DFT results

Compound  Symmetry  Case  Functional  Remark  Result  measured
orthorhombic Ba₂TiSnO₆  Amm2  -  DD-PBE0  -  calculated direct band gap 4.512 eV  -
SrCaZrPbO6  R3  +0.8% uniaxial strain along [1-100]  GW (G0W0 from PBEsol)  -  calculated direct band gap 3.697 eV  -
rhombohedral Cd₂Zn₃Se₅  R3m  keeping the Cd₂Zn₃S₅ lattice  r²SCAN  -  calculated direct band gap 1.569 eV  -
monoclinic In₃GaP₃As  Pm  external pressure of 4 GPa  HSE  -  calculated direct band gap 1.505 eV  -
NaGeAs  P63mc  -  HSE  -  calculated direct band gap 1.177 eV  -
beta-beryllia  -  -  RS-DDH  -  calculated direct band gap 10.61 eV  BeO (P63mc): band gap 10.4 eV
tetragonal Cs₂SCl₄IBr  I4mm  -  AM05  -  calculated direct band gap 1.921 eV  -
monoclinic Zn₂HgSe₂Te  Cm  -  SCAN0  -  calculated direct band gap 0.983 eV  -
tetragonal bismuth sodium titanate  P4mm  -  GGA-PBEsol  -  calculated direct band gap 2.448 eV  NaBiTi2O6 (alloy, R3c): band gap 3.26 eV (diffuse reflectance)
monoclinic ZrPtS₄  Cm  -  HSE06+D3(BJ)  doubtful  calculated direct band gap 0.624 eV  -
tetragonal Cd₂Hg₂ZnS₅  I4̄m2  -  PBEsol0  -  calculated direct band gap 2.087 eV; Hill shear modulus 20.83 GPa; aggregate Young's modulus Y (VRH) 56.81 GPa; elastic stiffness constant C11 103.4 GPa; elastic stiffness constant C12 42.19 GPa; elastic stiffness constant C13 61.70 GPa  -
AgMgInS3  Cm  -  HSE  -  calculated direct band gap 1.807 eV  -
monoclinic In₄Al₃P₆Sb  Cm  sheared by +4.5% between the [001] and [010] axes  DD-RSH-CAM  -  calculated direct band gap 1.715 eV  -
hexagonal CsBaCO₃F  P6̄m2  -  r2SCAN+D3(BJ)  -  calculated direct band gap 4.676 eV  -
cubic Ba₂ZrSnO₆  Fm3̄m  external pressure of 2 GPa  r²SCAN  -  calculated direct band gap 4.963 eV  BaZr0.5Sn0.5O3 (alloy, Pm-3m) at ambient pressure: band gap 4.2 eV (UV-vis diffuse reflectance at room temperature)
tetragonal BaScGeF  P4/nmm  +2% equibiaxial strain in (110)  DD-r2SCANH  -  calculated direct band gap 1.658 eV  -